formula	space group	system	method	remark	result	expt.
Co4 Ni1 Pt4	I4/mmm, tetragonal	-	SevenNet-0 (machine-learned potential)	without LO-TO splitting	top optical phonon 204 cm-1	-
AgAlSe2	P42/m	-	r²SCAN0	-	theoretical band gap 4.51 eV	AgAlSe2 (chalcopyrite, I-42d): band gap = 2.55 eV
Ge5 Nb1 Si1 Ti2	C2, monoclinic	under an applied pressure of 4 GPa	r²SCAN	-	lattice constant a 4.857 Å; lattice constant b 8.391 Å; lattice constant c 6.706 Å; density 7.046 g/cm³; mean distance to the nearest neighbour 2.621 Å; shortest distance from Ge to its first shell of neighbours 2.598 Å	-
As2 Co1 Rh1	Pmn2₁, orthorhombic	-	PBEsol	-	density of states within about 0.2 eV of the Fermi level 0.578 states/eV per atom; shear modulus (Hill average) 71.29 GPa; Young's modulus (Hill average) 188.4 GPa; energy relative to the P21/m structure 29.52 meV/atom; Poisson's ratio (Hill average) 0.322; longitudinal speed of sound in a polycrystal 5.450 km/s	-
C₆H₄N₂O₄	P2₁/c, monoclinic	under an applied pressure of 3 GPa	HSE06+D3	-	lattice constant a 5.401 Å; lattice constant b 5.260 Å; lattice constant c 11.26 Å; density 1.919 g/cm³; mean distance to the nearest neighbour 1.169 Å; shortest distance from O to its first shell of neighbours 1.220 Å	C6H4N2O4 (P21/c): a = 5.684 Å (single crystal, single-crystal diffraction, on the paper's own axes)
Ni1 Pd7	Fm3̄m, cubic	ferromagnetic	r²SCAN	doubtful	volume 14.6 Å³/atom	-
CoNi3Al4	Pmmm	-1% biaxial strain in the (100) plane	PBEsol	-	density of states within about 0.2 eV of the Fermi level 0.521 states/eV per atom; energy relative to the unstrained cell 1.176 meV/atom; mean in-plane stress, positive in tension -1.469 GPa	-
C₆H₄BClF₃PO₂	C2/c, monoclinic	-	SevenNet-0+D3(BJ) (machine-learned potential)	without LO-TO splitting	top optical phonon 3539 cm-1	-
Au1 Ca1 La1 S1 Se2	Cmcm, orthorhombic	-	PBEsol	-	density 6.564 g/cm³; mean distance to the nearest neighbour 2.676 Å; lattice constant a 4.081 Å; lattice constant b 13.16 Å; lattice constant c 10.67 Å; mean distance from the Au site to its 4 nearest neighbours 2.564 Å	-
MgCuSn2	Cmcm	-	PET-OMat-S (machine-learned potential)	without LO-TO splitting	top optical phonon 159 cm-1	-
ordered CdHf₀.₅Ti₀.₅O₃	R3, rhombohedral	-3% [0001] uniaxial strain	r²SCAN	doubtful	hole mass (harmonic mean over directions) 1.494 m_e	-
As1 Ba5 Bi1 O2	Cm, monoclinic	with the lattice vectors of Ba₅BiSbO₂	HSE06	-	theoretical smallest direct gap 1.656 eV	-
ordered In₀.₇₅Ga₀.₂₅Te₀.₂₅Se₀.₅S₀.₂₅	Pm, monoclinic	-	HSE06+D3	-	theoretical band gap 1.39 eV	-
C1 Co1 Mn1 Si2 Y2	Cm, monoclinic	-1% [001] uniaxial strain	r²SCAN	-	volume 15.4 Å³/atom	-
C1 Ir2 Ni4 Sn2	P4/mmm, tetragonal	-	MACE-MPA-0 (machine-learned potential)	-	energy of formation -0.07 eV/atom	-
tin dioxide (SnO₂)	I4̄2d, tetragonal	-	PBEsol	-	volume 22.1 Å³/atom	SnO2 (P42/mnm): volume = 11.92 Å³/atom (diffraction)